Computed values

DFT-r2SCAN predicts that LiMo$_{4}$S$_{8}$ (No. 187) has a magnetic moment of 0.0 μB per atom. DFT-r2SCAN gives ZrIrP (No. 62) a magnetic moment of 0.0 μB per atom. DFT-r2SCAN predicts that ReMnSi (No. 189) has a magnetic moment of 0.0 μB per atom. DFT-r2SCAN predicts that RaBaHf$_{2}$O$_{6}$ (No. 194) has a magnetic moment of 0.0 μB per atom. DFT-PBE predicts that Bi$_{2}$TiO$_{5}$ (No. 36) has a magnetic moment of 0.0 μB per atom. DFT-r2SCAN gives UMn$_{2}$B$_{2}$ (No. 139) a magnetic moment of 0.4 μB per atom. DFT-PBE predicts that B2 VRu (No. 221) has a magnetic moment of 0.3 μB per atom. DFT-r2SCAN predicts that L10 NiPt (No. 123) has a magnetic moment of 0.6 μB per atom. Measurements on Ni0.5Pt0.5 (alloy, Fm-3m) find a saturation moment per atom of 0.22 μB (average moment per atom). DFT-PBE predicts that SmOsSi3 (I4mm) (remark: 4f moments left out) has a magnetic moment of 0.0 μB per atom. DFT-r2SCAN predicts that CaCo$_{3}$O$_{5}$ (No. 63) has a magnetic moment of 0.0 μB per atom. r2SCAN+U+rVV10 predicts that Rb$_{2}$CrCl$_{4}$ (No. 14) has a magnetic moment of 0.0 μB per atom. DFT-r2SCAN gives Co4Be11Si3 (P3m1) a magnetic moment of 0.1 μB per atom.